Simulation summary

crystal, space group, functional, remark, result, observed
orthorhombic YRhSn2, Cmcm, r²SCAN, -, λ at the reflectance dip 440 nm; reflectance R(λ_dip) 43 %, -
rhombohedral Au (gold), R-3m, r²SCAN, "metallic, and in good metals electrons carry most of the heat", κel at 300 K from the Wiedemann–Franz relation 210 W m⁻¹ K⁻¹; B/G ratio 6.85; P-wave velocity VP 3.13 km s⁻¹; sound velocity vT (shear mode) 1.09 km s⁻¹; average elastic wave velocity vm 1.24 km s⁻¹; Debye temperature 142 K; minimum lattice thermal conductivity κ_min 0.44 W m⁻¹ K⁻¹, "Au (Fm-3m): mean speed of sound = 1.362 km/s (Debye average of CRC Handbook measured speeds); Au (fcc, Fm-3m): Debye temperature = 162 K; Au (phase not stated): longitudinal speed of sound = 3.24 km/s (plate (bulk) velocity), transverse speed of sound = 1.2 km/s (hard drawn, isotropic)"
orthorhombic Zr3Zn3Al2, Cmcm, r²SCAN, -, electronic density of states at the Fermi level N(EF) 0.60 per eV per atom, -
monoclinic ordered Sn3AsSe1.5S0.5, C2/m, r2SCAN+rVV10, -, density of states at the Fermi level with spin-orbit coupling 0.39 per eV per atom, -